Computed values

Within PBEsol, orthorhombic Ag3AuCu2Sn2 (space group Amm2) is found to have a V/N of 16.9 Å³/atom.

Within MACE-MPA-0 (machine-learned potential), tetragonal NbMoCo6 (space group P4/mmm) is found to have a V/N of 12.0 Å³/atom.

Within PBEsol, trigonal MgZn2S3 (space group P3m1) is found to have a V/N of 20.2 Å³/atom.

Within vdW-DF-cx, CuAl2-type In2Cu is found to have a V/N of 19.4 Å³/atom.

monoclinic Rb2NaCe3S6 (space group C2/m) was studied in PBEsol, where its V/N equals 27.2 Å³/atom.

cubic MgLu3O (space group Pm-3m) (+3% biaxial strain parallel to (111)) was studied in HISS, where its V/N equals 22.0 Å³/atom.

When TiRhAs (Pnma) is measured, the volume is 14.88 Å³/atom (diffraction). cubic TiRhAs (space group F-43m) was studied in mBEEF, where its V/N equals 16.4 Å³/atom.

Within PBEsol, cubic Co3Rh (space group Pm-3m) is found to have a V/N of 11.4 Å³/atom.

monoclinic In2PSb (space group C2/m) was studied in GAM, where its V/N equals 26.6 Å³/atom.

Experiment gives unstrained NiSi2 (Fm-3m) a volume of 13.17 Å³/atom (diffraction). cubic nickel disilicide (space group Fm-3m) (+0.75% biaxial strain parallel to (110)) was studied in PBEsol, where its V/N equals 13.1 Å³/atom.

Within HSE06, Co2RhNi3Zn6 (space group Immm) is found to have a V/N of 12.0 Å³/atom.

In experiments on ZnS (F-43m), the volume is 20.51 Å³/atom (diffraction). Within WC, zinc blende ZnS (space group F-43m) is found to have a V/N of 19.6 Å³/atom.

rhombohedral PbSi6C2Ge5 (space group R3m) was studied in GFN1-xTB (tight binding), where its V/N equals 20.4 Å³/atom.

tetragonal Rb2CaCl2I2 (space group I4/mmm) (-1% biaxial strain parallel to (001)) was studied in LDA, where its V/N equals 34.4 Å³/atom.

hexagonal Ta2GaB (space group P6_3/mmc) was studied in LDA, where its V/N equals 14.3 Å³/atom.

rhombohedral Ga2Al3PBi4 (space group R3m) was studied in SevenNet-0 (machine-learned potential), where its V/N equals 30.4 Å³/atom.

Within PBEsol, orthorhombic KBa2BiO5 (space group Immm) is found to have a V/N of 18.5 Å³/atom.

Within r2SCAN, trigonal Ba3TiZr2O9 (space group P-3m1) is found to have a V/N of 14.1 Å³/atom.

TlSbF6 (space group C2/m) (+1% biaxial strain in the (001) plane) was studied in PBEsol, where its V/N equals 19.7 Å³/atom.

Within PBEsol, tetragonal Ti2TaRh3 (space group P4/mmm) is found to have a V/N of 14.7 Å³/atom.

trigonal Li3LaSb2 (space group P-3m1) was studied in PBEsol, where its V/N equals 22.3 Å³/atom.

trigonal InAl3N2As2 (space group P3m1) was studied in r2SCAN, where its V/N equals 17.5 Å³/atom.

tetragonal ScZr2MgN (space group P4/mmm) was studied in HSE06, where its V/N equals 18.1 Å³/atom.

Measurements on CuCrSe2 (R3m) at ambient pressure find a volume of 18.89 Å³/atom (diffraction). Within LDA, rhombohedral copper chromium diselenide (space group R3m) (at 5 GPa) is found to have a V/N of 17.1 Å³/atom.